DFT results

Al3Pt2 in P-3m1, No. 164 was studied in LDA, where its mean atomic volume equals 15.5 Å³/atom. Within PBE+D3, Ba2Cu3NaS5 in C2/m, No. 12 is found to have a ΔEf of -1.07 eV/atom. brown phase BaCuNd2O5 was studied in r²SCAN0 (remark: 4f levels left out), where its computed band gap equals 4.76 eV. In experiments on Nd10OSe14 (I41/acd), a = 15.598, c = 20.629 Å (293 K, diffraction). Within r²SCANh, Nd10OSe14 in I41/acd, No. 142 is found to have a unit cell dimension a of 15.712 Å and a unit cell dimension c of 20.781 Å. Experimentally, O4PbW (I41/a) has a band gap of 3.9 eV (scheelite). Within an optimally tuned hybrid with spin-orbit coupling, scheelite-type O4PbW in I41/a, No. 88 (at the r2SCAN geometry) is found to have a computed smallest direct gap of 4.80 eV. When MoSe2 (P63/mmc) is measured, the bulk modulus is 45.7 GPa (2H, high-pressure X-ray diffraction). Within HSEsol, Reuss's bound, as under hydrostatic pressure, 2H-MoSe2 is found to have a B0 of 20 GPa. When EuTe (Fm-3m) is measured, the highest zone-centre phonon is 109.5 cm⁻¹ (film, 5 K, far-infrared transmission). Within RPBE, rock-salt EuTe in Fm-3m (remark: without LO-TO splitting) is found to have a top zone-centre optical mode of 98 cm^-1. As measured, KNbO3 (orthorhombic perovskite, Amm2) has a formation enthalpy of -1336 kJ/mol (powder, 298 K, oxide melt solution calorimetry with thermochemical cycle). KNbO3 in Pm-3m was studied in revPBE, where its ΔEf equals -2.34 eV/atom.